First-principles data

crystal	space group	system	functional	remark	volume per atom [A^3/atom]	experimental value
Cu$_3$PSe$_4$	Pmn2$_1$, orthorhombic	biaxial ε$_∥$ = -1%, (100) plane	DFT (r2SCAN)	-	20.2	unstrained Cu3PSe4 (Pmn21): volume 20.45 Å³/atom (diffraction)
In4NPAs2	P1	P1 order with 50% unlike pairs	AM05	-	24.5	-
rock-salt YN	Fm-3m	-	DFT (PBEsol)	-	14.2	volume 14.65 Å³/atom (diffraction)
CaPbTi$_2$O$_6$	P4/mmm, tetragonal	pressure: 8 GPa	MACE-MPA-0 (machine-learned potential)	-	11.7	-
GeSiP$_2$	P3m1, trigonal	pressure: 0.5 GPa	rVV10	-	23.3	-
Zn$_6$WO$_8$	Fm$\bar{3}$m, cubic	pressure: 4 GPa	DFT (PBE)	-	11.1	-
Hf$_3$Ge$_3$N$_8$	R3, rhombohedral	-	DFT (PBEsol)	-	13.2	-
orthorhombic PdSi	-	biaxial ε$_∥$ = -0.75%, (001) plane	DFT (PBE)	-	14.9	unstrained PdSi (Pnma): volume 14.65 Å³/atom (diffraction)
InGaAlP3	P3m1	-	PBE+D3	-	22.4	-
In$_2$AlSb$_3$	P3m1, trigonal	-	DFT (PBEsol)	-	32.8	-
SnGeS$_2$	Cm, monoclinic	-	revPBE	-	24.4	-
Cd$_3$SSe$_2$	Immm, orthorhombic	-	DFT (r2SCAN)	-	22.1	-
WHfSi$_2$	Pmc2$_1$, orthorhombic	-	MACE-MPA-0 (machine-learned potential)	doubtful: it relaxed to a cell whose proportions differ from the given one's by over 8%	15.4	-
HfVO$_4$	P2$_1$, monoclinic	-	DFT (PBEsol)	-	9.9	-
YAl$_5$N$_6$	P2/m, monoclinic	-	PET-OMAD-S (machine-learned potential)	-	9.4	-
LaSi2NbO8	I-4m2	+1.5% biaxial strain in the (001) plane	PET-OMat-S (machine-learned potential)	-	12.5	-
Ca5OSe4	I4/mmm	-	optB88-vdW	-	23.9	-
Ta3VC2	P63/mmc	-	MACE-MPA-0 (machine-learned potential)	-	13.4	-
Ba$_4$PbTi$_5$O$_{15}$	P4/mmm, tetragonal	-	DFT (PBE)	-	12.9	-
Mg$_2$CdZnO$_4$	P3m1, trigonal	-	PET-MAD-S 1.6 (machine-learned potential)	-	12.8	-
LaB$_6$	Pm$\bar{3}$m, cubic	+0.75% uniaxial strain parallel to [001]	DFT (PBEsol)	-	10.1	unstrained LaB6 (Pm-3m): volume 10.26 Å³/atom (diffraction)
FeCo2Si	Fm-3m	-0.5% biaxial strain in the (001) plane	DFT (PBEsol)	-	10.8	-
PbCdSe$_2$	R3m, rhombohedral	pressure: 2 GPa	DFT (PBEsol)	-	31.3	-
W$_2$S$_3$Se	P3m1, trigonal	-	PBE+rVV10L	-	18.9	-
In$_2$GaSb$_3$	Cc, monoclinic	biaxial ε$_∥$ = -0.5%, (010) plane	DFT (r2SCAN)	-	32.7	-
Li$_4$Au$_2$GaPb	R3m, rhombohedral	biaxial ε$_∥$ = -3%, (10$\bar{1}$0) plane	DFT (PBE)	-	16.6	-
GeZrO$_4$	R$\bar{3}$m, rhombohedral	-	MACE-MPA-0+D3(BJ) (machine-learned potential)	doubtful: it relaxed to a cell whose proportions differ from the given one's by over 8%	10.2	GeZrO4 (I41/a): volume 10.41 Å³/atom (diffraction)
Hf$_2$NbN$_3$	I4/mmm, tetragonal	-	DFT (PBEsol)	-	11.1	-
Zr$_2$HfO$_6$	I4/mmm, tetragonal	pressure: 3 GPa	BLYP	-	11.3	-
vacancy-ordered double perovskite Rb$_2$SnBr$_6$	-	biaxial ε$_∥$ = -2.25%, (001) plane	CHGNet 0.3.0+D3(BJ) (machine-learned potential)	-	33.3	-
TaAl	C2/m	-	DFT (PBEsol)	-	16.6	-
Co$_3$PtSi$_8$	Cmmm, orthorhombic	pressure: 4 GPa	PET-OMAD-S (machine-learned potential)	-	12.9	-